With DFT (LDA), we obtain for MoSSe (P63mc) a lowest optical phonon frequency at Γ (imaginary shown as negative) of 31.84 cm-1.
Calculations on NiFe (C2/m, monoclinic) (-0.75% equibiaxial strain in (100)) with DFT-PBEsol yield a D(E) averaged from about 0.2 eV below to about 0.2 eV above E$_F$ of 0.870 states/eV per atom, a mean Fermi speed of 3.028 10⁵ m/s, a degree of spin polarisation around E$_F$ of -61.57 % and a largest atomic spin magnetic moment of 2.645 Bohr magnetons. Experimentally, unstrained Fe0.5Ni0.5 (alloy, Fm-3m) has an ordered moment of 2.54 μB (single crystal, for Fe, 300 K, disordered, neutron scattering).
Calculations on Zn4VN4 (P-43m) with DFT-PBEsol yield a ρ of 5.913 g/cm3, a mean nearest-neighbour distance of 1.995 Å, a cell parameter a of 4.695 Å and a mean radius of the first coordination shell around the zinc site of 2.163 Å.
With MACE-MPA-0+D3(BJ) (machine-learned potential), we obtain for InGa$_4$P$_3$As$_2$ (R3m, rhombohedral) a K$_0$ of 76 GPa.
With DFT-r2SCAN, we obtain for tin monocarbide (P6$_3$mc, hexagonal) a ρ of 6.743 g/cm3, a mean nearest-neighbour distance of 2.186 Å, a cell parameter a of 3.570 Å, a c of 17.50 Å and a mean distance d$_{avg}$ of the 4 nearest atoms from the Sn site of 2.187 Å.
Calculations on CaBi$_2$SnO$_6$ (R-3, rhombohedral) (+1.5% biaxial strain in (0001), no Poisson relaxation) with PBE+D3(BJ) yield an average electron effective mass of 0.56 m_0.
Calculations on LaGaIn$_2$O$_6$ (R3, rhombohedral) with r2SCAN+rVV10 yield a formation energy from the elements of -2.39 eV per atom.
With DFT-PBE, we obtain for MgZnW2O8 (P2) (+2% biaxial strain in the (001) plane) a distance from Mg to its farthest first-shell neighbor of 2.264 Å and a strain along the (001) plane normal of -1.391 %.
Calculations on double perovskite Ca$_2$TiSiO$_6$ with DFT-HSE06 yield a calculated minimum direct band gap of 4.076 eV.
With MACE-MPA-0 (machine-learned potential), we obtain for Ru2PdNiSi4 (Pm) a Hill shear modulus of 87.24 GPa, a modulus of elasticity (Hill average) of 223.9 GPa, a Poisson's ratio from the Hill-averaged bulk and shear moduli of 0.283, a polycrystalline longitudinal elastic wave velocity v$_l$ of 6.294 km s⁻¹, a transverse sound velocity v$_t$ of the polycrystalline aggregate of 3.462 km s⁻¹ and an elastic Debye temperature θ$_D$ of 480.4 K.
With DFT-r2SCAN, we obtain for SnGe (Imm2, orthorhombic) a volume per atom of 28.8 Å³ per atom.
Calculations on Ga$_2$PAs (P3m1, trigonal) (-3% equibiaxial strain in (0001)) with DFT-PBEsol (remark: doubtful) yield an ε$_s$ of 13.0.
Calculations on Cs$_4$H$_4$Se$_3$SO$_{16}$ (P1, triclinic) (+6.75% [100]/[010] shear strain) with DFT-PBEsol yield a strain energy E$_s$ of 1.127 meV per atom and a τ of 0.319 GPa.
With PET-OMAD-S (machine-learned potential), we obtain for Cd$_4$Sn$_2$S$_4$TeSe (Amm2, orthorhombic) a volume per atom of 22.9 Å³ per atom.
With DFT-PBEsol, we obtain for a sheet of MgCdCl4 (+4% uniaxial strain in its plane, at right angles to a shortest lattice vector) a cell parameter a of 3.663 Å, a cell length b of 6.701 Å, a mean nearest-neighbour distance of 2.543 Å, a distance between the outermost atomic planes of 2.796 Å, a shortest Cl–X distance (X in the first shell) of 2.512 Å and a distance from Cl to its farthest first-shell neighbor of 2.682 Å.
Calculations on NaSn$_2$ (Fd-3m, cubic) with PW91 (remark: doubtful: it includes the strain energy of another functional's geometry) yield a relative energy vs. the I4/mmm polymorph of 134.5 meV per atom.
With PET-OMat-S (machine-learned potential), we obtain for HfZr$_3$O$_8$ (P-4m2, tetragonal) (ε_[001] = +1.2%, uniaxial) a volume per atom of 11.6 Å³ per atom.
Calculations on WMoSe$_4$ (P-6m2, hexagonal) (+1.2% equibiaxial strain in (0001)) with GW (G0W0@PBE) yield a calculated band gap of 1.16 eV. Measurements on Mo0.5W0.5Se2 (monolayer, P63/mmc) find an optical gap of 1.57 eV (monolayer, 300 K, photoluminescence).
Calculations on Ge2Y2Te5 (P-3m1) (+1.5% biaxial strain in the (0001) plane) with DFT-PBE yield a calculated band gap of 0.76 eV.
With revPBE, we obtain for CoAl$_3$ (P-6m2, hexagonal) a net magnetization of 0.10 μB/atom.
With DFT-r2SCAN, we obtain for Ni$_2$AlFe (P4/mmm, tetragonal) a net magnetization of 0.97 μB/atom.
Calculations on Ba$_2$MnAs$_2$O$_8$ (C2/m, monoclinic) with PBE+U yield a net magnetization of 0.00 μB/atom.
Calculations on InAlAsSb (Pmm2, orthorhombic) (-1.2% equibiaxial strain in (001)) with PET-MAD-S 1.6 (machine-learned potential) yield a volume per atom of 28.4 Å³ per atom.
Calculations on In$_4$PSb$_2$As (Pm, monoclinic) with DFT-PBE yield a volume per atom of 31.7 Å³ per atom.
Calculations on FeSi-type RuGe (-1.5% equibiaxial strain in (001)) with PET-OMat-S (machine-learned potential) yield a strain energy E$_s$ of 4.148 meV per atom and a ⟨σ$_∥$⟩ (tension positive) of -3.037 GPa.
With HSE06@PBE, we obtain for akimotoite (MgSiO3) (R-3) a calculated band gap of 8.39 eV. Experimentally, MgSiO3 (enstatite, Pbca) has a band gap of 8.8 eV (300 K, normal-incidence specular reflectance).
Calculations on MnFePd$_3$Co$_3$ (Amm2, orthorhombic) with PET-OMat-S (machine-learned potential) yield a Hill shear modulus of 63.38 GPa and a modulus of elasticity (Hill average) of 165.1 GPa.
Calculations on NaSbSe$_2$ (R-3m, rhombohedral) with DFT-HSE06 yield a calculated minimum direct band gap of 1.428 eV. In experiments on NaSbSe2 (Fm-3m), the band gap is 1.3 eV (298 K, approximate).
With DFT-PBEsol, we obtain for Sr$_2$H$_2$ClBr (P4mm, tetragonal) a lowest optical phonon frequency at Γ (imaginary shown as negative) of 90.71 cm-1.
Calculations on Cd4Hg2SeSTe4 (C2) with Stillinger-Weber (force field) yield a volume per atom of 31.3 Å³ per atom.
With DFT-r2SCAN, we obtain for Mg$_3$ZnO$_4$ (Cmmm, orthorhombic) (remark: doubtful: it includes the strain energy of another functional's geometry) a formation energy from the elements of -2.67 eV per atom.
With DFT-r2SCAN, we obtain for a free-standing 2D crystal of HfSeTe a formation energy from the elements of -1.25 eV per atom.